GdTiGe (space group I4/mmm), -3% biaxial strain in the (001) plane
functional: r²SCAN
net magnetic moment: 2.98 μB/atom
observed: unstrained GdTiGe (I4/mmm): saturation moment per atom 2.333 μB (polycrystal, 10 K, saturation magnetisation)

monoclinic YRe2FeO8 (space group P2/c)
functional: PBE+U
net magnetic moment: 0.25 μB/atom

cubic cobalt monogermanide (space group Pm-3m)
functional: rev-vdW-DF2
net magnetic moment: 0.38 μB/atom

ZnCr2O4 (space group Fd-3m), -1.2% biaxial strain in the (001) plane
functional: GGA-PBEsol
remark: not the ground state
net magnetic moment: 0.86 μB/atom

monoclinic Ba3PdCrO6 (space group C2/c)
functional: r²SCAN
net magnetic moment: 0.00 μB/atom

VReSe4 (space group P-6m2), on the lattice of MoReSe4
functional: rev-vdW-DF2
net magnetic moment: 0.05 μB/atom

FeSe (space group Cmme), at 4 GPa
functional: r²SCAN
net magnetic moment: 0.00 μB/atom

rhombohedral manganese phosphorus triselenide (space group R-3)
functional: DFT-LDA
net magnetic moment: 0.00 μB/atom

cubic ErZnPb (space group F-43m), (001) in-plane biaxial strain of +3%
functional: DFT-LDA
remark: not the ground state
net magnetic moment: 0.74 μB/atom

Sr2RuTiO6 (space group I4/m)
functional: GGA-PBE
net magnetic moment: 0.20 μB/atom

cubic Ta4FeS8 (space group F-43m)
functional: HSE
net magnetic moment: 0.31 μB/atom

orthorhombic Sr2EuCu8Pb3 (space group Pnnm)
functional: PBE+U
net magnetic moment: 0.51 μB/atom

tetragonal dimanganese antimonide (space group P4/nmm), spin-polarized, FM
functional: WC
net magnetic moment: 1.64 μB/atom
observed: Mn2Sb (tetragonal, P4/nmm): saturation moment per atom 0.627 μB

tetragonal BaMnPd2 (space group P4/mmm)
functional: GGA-PBEsol
net magnetic moment: 1.13 μB/atom

trigonal CdMnSe2 (space group P3m1)
functional: PBE+U
net magnetic moment: 1.25 μB/atom

post-perovskite calcium iridate
functional: GGA-PBE
net magnetic moment: 0.13 μB/atom
observed: saturation moment per atom 0.008 μB (polycrystal, 5 K, SQUID magnetometry)

orthorhombic NaLiMn2F7 (space group Imm2)
functional: PBE+U
net magnetic moment: 0.82 μB/atom

VNb2TaO8 (space group P2/m), -1% biaxial strain in the (100) plane
functional: GGA-PBEsol
net magnetic moment: 0.19 μB/atom

karelianite (vanadium trioxide), +3% [0001] uniaxial strain, lateral dimensions fixed
functional: GGA-PBE
net magnetic moment: 0.46 μB/atom

hexagonal CoAg (space group P-6m2), using the CoCu cell parameters
functional: GGA-PBE
net magnetic moment: 0.76 μB/atom

monoclinic Sc2CoRuO6 (space group C2/m)
functional: GGA-PBE
net magnetic moment: 0.30 μB/atom

tetragonal CsRbFe2F8 (space group P4/nmm)
functional: PBE+U
net magnetic moment: 0.00 μB/atom

trigonal WCo2 (space group P-3m1), using the WMo2 cell parameters
functional: DFT-LDA
net magnetic moment: 0.56 μB/atom

cubic BaFeO3 (space group Pm-3m)
functional: r²SCAN
net magnetic moment: 0.80 μB/atom
observed: saturation moment per atom 0.7 μB (cubic perovskite, powder, in a saturating field, magnetisation)